First-principles data

compound; symmetry; theory; formation energy [eV per atom]; measured
tetragonal Ni₄Co₃; I4/mmm; r2SCAN; 0.00; -
rhombohedral HoTlTe₂; R3̄m; r2SCAN+rVV10; -1.23; -
hexagonal In₂RaP₂; P6₃/mmc; HSE06; -0.62; -
orthorhombic RaGe₂O₅; Cmce; HSE06; -2.03; -
Mn2Ge3O8; P4332; r2SCAN+U; -1.96; -
CaC₂-I; -; B3LYP; -0.23; formation enthalpy = -61 kJ/mol (298 K, literature experimental value)
rhombohedral ordered In₁.₅Al₀.₅O₃; R3̄; r2SCAN; -2.19; -
monoclinic Zn₂Ca₃P₄; C2/m; r2SCAN; -1.02; -
tetragonal Co₂Fe; P4/mmm; r2SCAN; -0.14; -
monoclinic Hg₃TeS₂; C2; r2SCANh; -0.22; -
monoclinic WGeAs; C2/m; r2SCAN; -0.02; -
cubic Pd₄YLa; F4̄3m; r2SCAN; -0.80; -
KBi2; Fd-3m; r2SCAN+rVV10; -0.36; -
tetragonal Zn₂CdMgTe₄; I4̄; r2SCAN; -0.68; -
Hf5NiSb3; P63/mcm; r2SCAN+rVV10; -0.61; -
rhombohedral ScCu₁₆La₁₅O₄₈; R3; r2SCAN+U; -2.25; -
Hf2CAs; P63/mmc; PBEsol; -1.03; -
CuMnO2; C2/m; r2SCAN+U; -1.50; -
hexagonal Nb₃MnSe₈; P6₃/mmc; r2SCAN+rVV10; -0.88; -
pyrochlore Sn₂Gd₂O₇; -; HSE06; -2.62; -
triclinic Mo₆YLa₃₅O₇₂; P1; r2SCAN; -3.44; -
monoclinic Mn₆N; C2/m; r2SCAN; -0.21; -
hexagonal V₄Ge₂C; P6̄2m; r2SCAN; -0.40; -
TaAu8; I4/mmm; r2SCAN; 0.05; -
K2Ti2O5; C2/m; HSE06; -2.78; -
monoclinic TaMgLaCaO₆; P2₁; r2SCAN+rVV10; -3.46; -
YInTe3; Cmc21; r2SCAN+rVV10; -1.03; -
rhombohedral Zr₁₆GaBi₁₅O₅₆; R3̄m; r2SCAN; -2.57; -
orthorhombic Ga₈Rh₃Y₃; Immm; r2SCAN; -0.78; -
stannite GaZn₂CuSe₄; -; HSE06; -0.75; -
hexagonal In₂S₃; P6₁; HSE06; -0.67; In2S3 (I41/amd): formation enthalpy = -0.74 eV/atom (298 K, thermochemical tables)
rhombohedral SbAs; R3m; LDA; -0.01; -